Computed values

cubic perovskite CoRbF3; r2SCANh; formation enthalpy -2.77 eV atom⁻¹
CuBaB2O5 (space group C2); r2SCAN+U; mean atomic volume 13.2 Å³/atom [experiment: volume = 13.04 Å³/atom (diffraction)]
zincblende CdS; HSE06+D3; formation enthalpy -0.74 eV atom⁻¹ [experiment: formation enthalpy = -148 kJ/mol (give or take 0.022, at 298 K, by oxide melt solution calorimetry)]
potassium iron oxide KFeO2 (space group Pbca); AM05 (remark: in its own antiferromagnetic order); total magnetic moment per atom 0.00 μB per atom
La3S4 (space group I-43d); optB88-vdW; formation enthalpy -2.35 eV atom⁻¹ [experiment: formation enthalpy = -401 kcal/mol (298 K)]
NbRh3 (space group Pm-3m); DFT-PBE; bulk modulus B 253 GPa
rock-salt RbBr (space group Fm-3m); vdW-DF2; cell length a 7.005 Å [experiment: a = 6.87 Å (NaCl structure)]
cubic UO2; HSEsol; calculated energy band gap 2.28 eV [experiment: band gap = 1.87 eV (approximate value)]
chalcopyrite CdGeP2 (space group I-42d); r2SCAN+rVV10; calculated direct gap Eg^dir 1.31 eV [experiment: band gap = 1.8 eV]
cubic CoSe2 (space group Pa-3); PBE+U; total magnetic moment per atom 0.33 μB per atom
pyrite-type MnS2; r2SCAN+rVV10; formation enthalpy -0.74 eV atom⁻¹ [experiment: formation enthalpy = -223.8 kJ/mol (hauerite, 298 K)]
cubanite (CuFe2S3) (space group Pnma); DFT (LDA) (remark: it relaxed far from the starting structure); cell length a 5.786 Å; unit-cell edge length b 9.476 Å; lattice constant c 6.209 Å [experiment: a = 6.22, b = 11.1, c = 6.46 Å (diffraction, on the paper's own axes)]
magnesium chromium oxide MgCr2O4 (space group Cmcm); rev-vdW-DF2; cell length a 2.808 Å; unit-cell edge length b 9.561 Å; lattice constant c 9.718 Å [experiment: a = 2.851, b = 9.489, c = 9.679 Å (powder, X-ray diffraction, on the paper's own axes)]
R-phase FeBiO3; r2SCAN+U, corrected for spin-orbit coupling; formation enthalpy -1.44 eV atom⁻¹
ErPdSb (space group F-43m); DFT-r2SCAN; cell length a 6.518 Å [experiment: a = 6.472 Å (single crystal, single-crystal X-ray diffraction)]
AlO2H (space group Pmn21); SCAN; bulk modulus B 182 GPa [experiment: bulk modulus = 152 GPa (powder, static compression)]
forsterite (Mg2SiO4) (space group Pnma), on the r2SCAN structure; r2SCAN0; calculated energy band gap 7.91 eV [experiment: band gap = 8.7 eV (forsterite, 300 K, normal-incidence specular reflectance)]
vacancy-ordered double perovskite Cs2TeBr6; DFT-r2SCAN; mean atomic volume 37.7 Å³/atom [experiment: volume = 35.85 Å³/atom (diffraction)]
BaFe2Se3 (space group Pnma); r2SCAN+D4; formation enthalpy -1.09 eV atom⁻¹
α-Bi2Se3; vdW-DF2; c33 27.3 GPa; c44 12.1 GPa; c66 23.9 GPa
chalcopyrite ZnSnAs2 (space group I-42d); BLYP; formation enthalpy -0.20 eV atom⁻¹ [experiment: formation enthalpy = -58.6 kJ/mol]
intermetallic Ni2VGa (space group Fm-3m); LAK; mean atomic volume 12.3 Å³/atom [experiment: volume = 12.23 Å³/atom (diffraction)]
Fe3Al (space group Fm-3m); optB86b-vdW; local spin moment on Fe 2.39 μ_B [experiment: ordered moment = 2.14 μB (for Fe, Fe I site)]
gadolinium scandium oxide GdScO3 (space group Pnma); r2SCAN0; calculated energy band gap 7.41 eV
fluorite CdF2 (space group Fm-3m); PBE0; highest zone-centre mode frequency (LO/TO splitting included) 385 cm⁻¹; zone-centre longitudinal optic mode frequency 385 cm⁻¹ [experiment: zone-centre LO phonon = 404 cm⁻¹ (fluorite, 298 K)]
BiMn2O5 (space group Pbam); B3LYP; local spin moment on Mn 3.25 μ_B
rock-salt NaF (space group Fm-3m); r2SCAN-L (remark: without LO-TO splitting); maximum zone-center phonon frequency (no LO-TO splitting) 262 cm⁻¹ [experiment: highest zone-centre phonon = 250.5 cm⁻¹]
spinel Rh2CuS4; r2SCAN+D4; mean atomic volume 16.6 Å³/atom [experiment: volume = 16.76 Å³/atom (diffraction)]
c-Zr3N4; DFT-HSE06; formation enthalpy -1.64 eV atom⁻¹
Tl-2212 (Cu2CaBa2Tl2O8); DFT-PBE; cell length a 3.884 Å; lattice constant c 30.339 Å [experiment: a = 3.85 Å]
gahnite (Al2ZnO4); DFT-r2SCAN; ε∞ 3.20
Ba4Ge3S9Cl2 (space group P63); LAK; calculated direct gap Eg^dir 3.31 eV [experiment: band gap = 2.91 eV (hexagonal)]